ZnAlCrS4 (No. 74) by r2SCAN meta-GGA → largest atomic moment 2.75 μB, magnetisation 0.00 T, lead of parallel spins over the best other order -9 meV per magnetic atom
VCrP (No. 62) by r²SCAN+rVV10 → computed band gap 0.0 eV
orthorhombic perovskite barium zirconium sulfide by r²SCAN+rVV10 → magnetic moment 0.0 μB per atom
LiPt2 (P-3m1) by r²SCAN+D4 → volume 14 Å³ per atom; vs expt.: LiPt2 (Fd-3m): volume 18.29 Å³/atom (diffraction)
Cu2TaS4 (I-42m) by r²SCAN+D4 → shear modulus 19 GPa, Young's modulus 46 GPa
YNiGa (No. 62) by r2SCAN meta-GGA → formation energy -0.7 eV per atom
NbNi4IrCuTe2 (I-4m2) by r2SCAN meta-GGA → magnetic moment 0.0 μB per atom
NbGaGe (No. 63) by r2SCAN meta-GGA → volume 16 Å³ per atom
In4GaAs5 (I-4) by r2SCAN meta-GGA → electronic permittivity by r2SCAN 13.56
Nb5In (No. 123) by r2SCAN meta-GGA → computed band gap 0.0 eV
MnTi4O10 (No. 88) by r2SCAN meta-GGA → formation energy -3.0 eV per atom
TaV2Sn2C2 (R-3m) by DFT (PBEsol) → computed band gap 0.0 eV
Li2La2Ge3 (No. 63) by r2SCAN meta-GGA → formation energy -0.8 eV per atom
Cu2BeSiTe4 (I-4), interstitial H by r²SCAN, against HSE06's band edges → defect's donor level, below the conduction-band bottom 0.91 eV, defect's acceptor level, above the valence-band top 0.43 eV, defect's deepest level, from the nearer band edge 0.43 eV, formation energy of interstitial H⁺ at the valence-band top 1.48 eV
delta′-strontium metasilicate, substitutional N impurity at the O site by r²SCAN, against HSE06's band edges → defect's donor level, below the conduction-band bottom 5.34 eV, defect's deepest level, from the nearer band edge 2.23 eV, dopant acceptor level above the valence-band top 2.23 eV
Rb3YF6 (No. 206), (211)-oriented surface by r²SCAN+rVV10 (remark: may be polar) → surface energy 0.5 J/m²